[DFT-PBEsol] TiAuZn (P4mm): incompressibility = 133 GPa
[DFT-PBEsol] Rb2YH5 (I4mm): conduction-band effective mass = 1.67 mₑ
[DFT-PBEsol] SrAuZnSi2 (I-4m2): frequency of the lowest Γ-point optical mode (negative values denote imaginary frequencies) = 61.68 cm^-1, basal-plane resistivity due to electron-phonon scattering at 300 K = 14.44 μΩ cm, c-axis electron-phonon resistivity at 300 K = 18.44 μΩ cm, electron-phonon coupling strength λ = 0.316, mean free path of electrons at 300 K = 12.54 nm
[SevenNet-0 (machine-learned potential)] monoclinic GaAlW2S8 (Cm, monoclinic): incompressibility = 69 GPa
[DFT-r2SCAN] trigonal V2ZrBaO8 (P-3m1, trigonal): ΔHf = -3.12 eV/atom
[DFT-HSE06] NbRu3 (P63/mmc), on the lattice of WRu3: density of states N(E) averaged over approximately EF ± 0.2 eV = 0.894 states/eV per atom
[SevenNet-l3i5+D3(BJ) (machine-learned potential)] orthorhombic Pd2CaSrO6 (Amm2, orthorhombic): ΔHf = -1.49 eV/atom
[DFT-r2SCAN] hexagonal Cu2Ni3La (P6/mmm, hexagonal): electron-phonon resistivity at 300 K = 17.9 μΩ cm
[DFT-r2SCAN] PdPbF6 (R-3): harmonic average of the effective mass of holes over crystal directions = 2.661 mₑ
[PET-MAD-S 1.6 (machine-learned potential)] Ca2AuCuP2 (P-6m2): ΔHf = -0.97 eV/atom
[PET-OMat-S (machine-learned potential)] TaNi2Si2 (I4/mmm): GH = 68.33 GPa, VRH-averaged elastic modulus E = 183.9 GPa, elastic tensor component C11 = 248.8 GPa, elastic tensor component C12 = 170.9 GPa, elastic tensor component C13 = 168.7 GPa, elastic tensor component C33 = 272.4 GPa
[DFT-r2SCAN] rhombohedral InNa2AsI6 (R3, rhombohedral): frequency of the lowest Γ-point optical mode (negative values denote imaginary frequencies) = 31.24 cm^-1
[PET-OMAD-S (machine-learned potential)] orthorhombic InSc2N3 (Immm, orthorhombic), uniaxial strain ∥ [100]: +3%: volume per atom = 11.8 A^3/atom
[DFT-PBEsol] monoclinic MgK2GeSeS3 (Cm, monoclinic): volume per atom = 24.0 A^3/atom
[MACE-MPA-0 (machine-learned potential)] orthorhombic In3MgNi2Rh2 (Fmmm, orthorhombic): ΔHf = -0.32 eV/atom
[DFT-PBEsol] stannite-type HgCu2SiTe4: elastic tensor component C44 = 31.43 GPa, Voigt-Reuss-Hill Poisson ratio ν_VRH = 0.324, polycrystalline longitudinal sound velocity = 3.624 km s⁻¹, shear sound speed (polycrystalline) = 1.851 km s⁻¹, elastic-constant Debye temperature TD = 204.8 K
[DFT-r2SCAN] tetragonal ZnCdTl2F6 (P4/mmm, tetragonal), 6 GPa: frequency of the lowest Γ-point optical mode (negative values denote imaginary frequencies) = -30.96 cm^-1, orientationally averaged electronic relative permittivity εr,∞ = 3.252, zero-frequency electronic refractive index (directional average) = 1.803, birefringence (ne − no) = 0.004
[PET-MAD-S 1.6 (machine-learned potential)] cubic Al6GaBN8 (F-43m, cubic), 3 GPa: volume per atom = 9.8 A^3/atom
[DFT (LDA)] Mg2SSe (P3m1): volume per atom = 23.5 A^3/atom
[GW (G₀W₀@HSE06)] Be4SeO7 (F-43m): computed band gap Eg = 3.34 eV
[DFT-r2SCAN] CaIrGa3 (I4mm): volume per atom = 19.2 A^3/atom
[DFT-HSE06] hexagonal AuTi4SiN2 (P-6m2, hexagonal): computed band gap Eg = 0.00 eV
[PET-MAD-S 1.6 (machine-learned potential)] orthorhombic Zn2Cd2BeSe5 (Imm2, orthorhombic): GH = 25.12 GPa, VRH-averaged elastic modulus E = 65.80 GPa, Voigt-Reuss-Hill Poisson ratio ν_VRH = 0.310, polycrystalline longitudinal sound velocity = 4.146 km s⁻¹, shear sound speed (polycrystalline) = 2.176 km s⁻¹, elastic-constant Debye temperature TD = 252.0 K
[DFT-r2SCAN] orthorhombic ZnSrBaF6 (Imm2, orthorhombic): harmonic average of the effective mass of holes over crystal directions = 4.524 mₑ
[DFT-HSE06] triclinic Hg4Ag2B2Se3S5 (P1, triclinic): maximum phonon frequency at Γ (simulation cell) = 666.1 cm^-1, E_mix (ref. AgHg2BS4 and AgHg2BSe4, both Pmn21) = -3.752 meV/atom
[rVV10] Sb2SnSe5 (P1): conduction-band effective mass = 0.51 mₑ
[DFT-PBEsol] cubic BiRh4Zr4Sb3 (P-43m, cubic): incompressibility = 148 GPa
[PET-OMat-S (machine-learned potential)] orthorhombic ordered Cs0.75Rb0.25I (Cmmm, orthorhombic): frequency of the lowest Γ-point optical mode (negative values denote imaginary frequencies) = 20.04 cm^-1
[r2SCAN+D3(BJ)] trigonal Cd2ZnSe3 (P3m1, trigonal), uniaxial strain ∥ [0001]: -1%: computed band gap Eg = 1.12 eV; vs experimental value: unstrained Cd2ZnSe3 (alloy, P63mc): band gap = 1.99 eV (295 K, photoluminescence)
[r2SCANh] monoclinic HfHgAg2STe3 (Cm, monoclinic): computed band gap Eg = 0.96 eV
[DFT-r2SCAN] tetragonal NiFeSi2 (P4/mmm, tetragonal): computed band gap Eg = 0.00 eV
[PET-OMAD-S (machine-learned potential)] rhombohedral GaYRb2Br6 (R-3, rhombohedral) (remark: doubtful: the cell is unstable against strain in DFT): elastic tensor component C11 = 25.38 GPa, elastic tensor component C12 = 17.84 GPa, elastic tensor component C13 = 11.08 GPa, elastic tensor component C33 = 15.94 GPa, elastic tensor component C44 = -8.25 GPa